SrAg2Sn2 (I4/mmm), (101) facet by r2SCAN+rVV10 => surface energy 0.89 J/m2
Ta3NbC2 (P3m1) by r2SCAN => shear modulus 140 GPa, Young's modulus 356 GPa
As3Te2 (R-3m) by r2SCAN+rVV10 => volume 26.0 Å³/atom
Y2Ga (Pnma), (103) facet by r2SCAN+rVV10 => work function 3.37 eV
Na2MgCrF7 weberite by r2SCAN (remark: the magnetic order is undecided) => net magnetic moment 0.27 μB/atom
Ba4Ta2O9 (P321), (10-11) facet by r2SCAN => surface energy 0.74 J/m2
Ca3Al2Si3O12 (Ia-3d) by HSE06 => calculated least direct gap 7.07 eV
TbAl2Si2 (P-3m1) by r2SCAN => resistivity at 300 K of a square wire 8 nm wide in r2SCAN, with any correction for spin-orbit coupling 20.8 μΩ cm, Drude lifetime of the electrons at 300 K 14.1 fs, phonon-limited resistivity at 77 K by Ziman's formula in r2SCAN, with any correction for spin-orbit coupling 2.13 μΩ cm, plasma energy in r2SCAN 4.73 eV, rise of the phonon-limited resistivity with temperature at 300 K in r2SCAN, with any correction for spin-orbit coupling 0.386 % per K, ratio of the highest to the lowest resistivity by direction in r2SCAN, with any correction for spin-orbit coupling 10.03
Bi2ZnFe2O8(OH)2 (P2_1/c) by r2SCAN+U => volume 12.2 Å³/atom
Ag2SnSe2S (Cmc21) by r2SCAN+rVV10 => calculated band gap 0.22 eV
YPd7Cu5 (Imm2) by r2SCAN => formation energy -0.34 eV/atom
Ho2CuS (Cmcm) by Boltzmann equation in the hybrid HSE06 (remark: without scattering by electrons; metallic, and in good metals electrons carry most of the heat; the lattice part leaves out scattering by electrons, so may be too high) => ratio of the best direction's lattice thermal conductivity to the worst's at 300 K by the Boltzmann equation in HSE06 3.54, lattice thermal conductivity in its worst direction at 300 K by the Boltzmann equation in HSE06 1.96 W/(m K), mean lattice thermal conductivity in HSE06 at 300 K 5.13 W/(m K)
In6Se7 (P2_1/m) by HSE06 => calculated least direct gap 0.50 eV, calculated band gap with spin-orbit coupling 0.50 eV, density 6.00 g/cm³, energy above competing phases 59 meV/atom; vs lab value: smallest direct gap = 0.77 eV (300 K, microthermoreflectance), band gap = 0.73 eV (300 K, microtransmittance)
YCu3Te3 (R-3), (0001) surface by r2SCAN => surface energy 0.19 J/m2
Ag3Te2 (P-42_1m) by HSE06 => formation energy -0.10 eV/atom
chalcopyrite-type LiPN2 by HSE06 => volume 9.2 Å³/atom; vs lab value: volume = 9.31 Å³/atom (diffraction)